Calculated properties

compound & space group & system & functional & remark & highest-frequency Γ mode without LO–TO splitting [cm^-1] & measured \\
\hline
Sb2TaNbS8 & - & sheet & PET-OMAD-S (machine-learned potential) & without LO-TO splitting & 339 & - \\
beta-Sn$_3$N$_4$ & P6$_3$/m & - & PET-OMat-S (machine-learned potential) & without LO-TO splitting & 735 & - \\
1H-CaAlSi & P-6m2 & +1.5% biaxial strain in the (0001) plane & r2SCAN & without LO-TO splitting & 427 & - \\
PdFe$_3$ & Fm$\bar{3}$m & - & PBEsol & without LO-TO splitting & 231 & - \\
FeSiAs & F$\bar{4}$3m & - & PBEsol & without LO-TO splitting & 287 & - \\
WZ AlAs & - & - & PBE & without LO-TO splitting & 349 & AlAs (zinc blende, F-43m): highest zone-centre phonon 363 cm⁻¹ (Raman) \\
B$_4$N$_3$P & P$\bar{4}$3m & - & optB88-vdW & without LO-TO splitting & 1160 & - \\
B1 InN & - & on the lattice of HfN & PBEsol & without LO-TO splitting & 381 & InN (F-43m): highest zone-centre phonon 457 cm⁻¹ (film, Raman scattering) \\